According to DFT (LDA), a (111) film of Pd (about 11 Å thick, with Ni for the outermost Pd) has a workfunction of 5.20 eV.

At the DFT (LDA) level, ReSSe (P-1) shows a calculated maximum gap around the Fermi energy of 1.065 eV and a calculated highest occupied to lowest unoccupied eigenvalue gap of 1.065 eV. When ReSSe (alloy, P-1) is measured, the optical gap is 1.39 eV (exciton peak in optical absorption).

At the optB88-vdW level, Bi substituting for Te (next to 4 Cd) in MgCdZnTe3 (P3m1) (1 in 18) (remark: doubtful: the moment doesn't fit the electron count, so bands are partly filled on this k-mesh) shows a total spin moment ms of the cell of 0.555 μ_B and a highest spin magnetic moment among all atomic sites of 0.213 μ_B.

According to DFT (PBEsol), chalcopyrite AlCuSe2 (I-42d) has a unit-cell edge length a of 5.562 Å, a lattice parameter c of 11.04 Å, a crystal density of 4.835 g/cm³, a mean distance to the closest neighbouring atom of 2.398 Å and a Cu–neighbour distance averaged over the 4 closest atoms of 2.394 Å. When AlCuSe2 (I-42d) is measured, a = 5.617, c = 10.92 Å (chalcopyrite, 298 K) and the density is 4.7 g/cm³ (chalcopyrite).